Calculated properties

compound  space group  system  method  result  experiment
Mn3PtC  P-4m2  -  MS-B86bl  net magnetization 0.00 μB per atom  -
CaMg3Se4  Cm  -3.6% uniaxial strain along [010]  WC  calculated Eg (direct) 2.406 eV  -
Pb2SSe  I41/amd, #141  2 GPa  DFT (LDA)  average volume per atom 25.9 Å³/atom  -
InAl3N2As2  P3m1, #156  -  DFT-r2SCAN  formation energy -0.50 eV atom⁻¹  -
cubic antiperovskite Ca3GeO  Pm-3m  at 2 GPa  BLYP  average volume per atom 21.2 Å³/atom  Ca3GeO (Pm-3m) at ambient pressure: volume 21.14 Å³/atom (diffraction)
Li2SnGeSe2S2  Cm, #8  -  SevenNet-l3i5 (machine-learned potential)  bulk modulus B0 20 GPa  -
Fe10SiGe  C2/m, #12  -  DFT-PBEsol  mean Si–neighbor distance (8 nearest neighbors) 2.406 Å; mean Ge–neighbor distance (8 nearest neighbors) 2.443 Å  -
Li2MgBr2Cl2  Cmmm, #65  -  DFT-r2SCAN  density 2.966 g/cm3; ⟨dNN⟩ 2.587 Å; lattice parameter a 7.406 Å; unit-cell parameter b 10.86 Å; c-axis length 3.744 Å; mean Br–neighbor distance (4 nearest neighbors) 2.680 Å  -